IrO2 (P42/mnm), -4.5% uniaxial strain parallel to [001] by PBEsol → volume 10.4 Å³ per atom [measured: unstrained IrO2 (P42/mnm): volume 10.68 Å³/atom (diffraction)]
Ge2SbGaTe5 (P3m1), ε_biax = +3% in the (0001) plane by rev-vdW-DF2 (remark: doubtful) → density of states within about 0.2 eV of the Fermi level 0.218 states/eV per atom
PtPb4 (P4/nbm), ε_biax = -2.25% in the (100) plane by SevenNet-0 (machine-learned potential) → energy relative to the unstrained cell 5.277 meV/atom, mean in-plane stress, positive in tension -1.295 GPa
ThAl (Cmcm), +3.6% uniaxial strain parallel to [100] by r2SCAN+rVV10 → density of states within about 0.2 eV of the Fermi level 0.923 states/eV per atom, mean Fermi velocity 3.722 10⁵ m/s, energy relative to the unstrained cell 7.937 meV/atom, uniaxial stress, positive in tension 2.857 GPa
Y2ScInN4 (P2/m) by r²SCAN → shear modulus (Hill average) 112.5 GPa, Young's modulus (Hill average) 279.4 GPa, Poisson's ratio (Hill average) 0.242, longitudinal speed of sound in a polycrystal 7.348 km/s, transverse speed of sound in a polycrystal 4.290 km/s
Li3Mg5 (P3m1) by PBEsol → volume 21.4 Å³ per atom
Sr2FeVO6 (I4/m) by r²SCAN → net moment 0.00 μB per atom
Hf3Mn (P4/mmm) by r²SCAN → calculated band gap 0.00 eV